Formula; Symmetry; Case; Method; Remark; Result; measured
monoclinic sulfur mononitride; P21/c; -; HSE06+D3; doubtful: a label or description may not fit the structure that was computed; "lattice constant a 4.428 Å; lattice constant b 4.815 Å; lattice constant c 7.357 Å; β of the conventional cell 111.7 °"; a = 4.153, b = 4.439, c = 7.637 Å (295 K, on the paper's own axes)
Ga5Al3As8; P3m1; -; PET-OMat-S (machine-learned potential); -; "mean lattice thermal conductivity at 300 K 24.25 W/(m K); lattice thermal conductivity across the c axis at 300 K 28.67 W/(m K); lattice thermal conductivity along the c axis at 300 K 15.41 W/(m K); mean lattice thermal conductivity at 300 K with a single isotope of each element 24.56 W/(m K)"; -
orthorhombic molybdenum diphosphide; Cmc21; -; LDA; -; density of states within about 0.2 eV of the Fermi level 0.165 states/eV per atom; -
monoclinic zirconia; -; under uniaxial strain of -3.6% in the [010] direction; PBEsol; -; "lowest optical phonon at the zone centre (negative if imaginary) 92.46 cm⁻¹; mean lattice thermal conductivity at 300 K 10.86 W/(m K); mean lattice thermal conductivity at 300 K with a single isotope of each element 10.97 W/(m K)"; ZrO2 (monoclinic, P21/c): thermal conductivity 7.1 W/(m K) (ceramic, 298 K, undoped)
C; Fd-3m; +1.2% biaxial strain in the (110) plane; AIREBO (force field); -; "energy relative to the unstrained cell 6.646 meV/atom; mean in-plane stress, positive in tension 15.26 GPa"; -
Sr2ZnNAs; P21/m; -; DD-RSH-CAM; -; calculated smallest direct gap 1.762 eV; -
orthorhombic MoNb2Hf; Immm; -; PBEsol; -; bulk modulus 175 GPa; -
Sr2GaAl; R3m; -; rVV10; -; formation energy -0.29 eV/atom; -
monoclinic SrBa2Sb2AsP3; Cm; -; HSE06; -; density of states within about 0.2 eV of the Fermi level 0.096 states/eV per atom; -
rhombohedral Zn4S3Te; R3m; -; r²SCAN; -; volume 21.7 Å³/atom; -
CuAu-ordered CuAlSe2; P-4m2; -; vdW-DF-cx; -; lowest optical phonon at the zone centre (negative if imaginary) 65.95 cm⁻¹; -
monoclinic SnGaAl3As2Se; Cm; -; PET-MAD-S 1.6 (machine-learned potential); -; "shear modulus (Hill average) 33.25 GPa; Young's modulus (Hill average) 83.65 GPa; highest zone-centre vibration of the computed cell 358.6 cm⁻¹; energy of mixing from Ga4SnAs2Se and Al4SnAs2Se in the I-42m structure -0.214 meV/atom; Poisson's ratio (Hill average) 0.258; longitudinal speed of sound in a polycrystal 4.942 km/s"; -
monoclinic Zn2Be2TeS3; Pm; -; r²SCAN; -; "mean electronic relative permittivity 5.796; long-wavelength refractive index (mean over directions) 2.408"; -
Ga4GeAs2Se; I-42m; -; r2SCAN+D3(BJ)-ATM+SOC; -; calculated band gap 0.73 eV; -
monoclinic Pb5SrTe6; C2/m; at a pressure of 3 GPa; r²SCAN; -; "lattice constant a 7.880 Å; lattice constant b 13.64 Å; lattice constant c 7.879 Å; density 7.855 g/cm³; mean distance to the nearest neighbour 3.201 Å; shortest distance from Te to its first shell of neighbours 3.192 Å"; -
tetragonal Ag3TaTi4; P4/mmm; -; PBEsol; -; density of states within about 0.2 eV of the Fermi level 1.181 states/eV per atom; -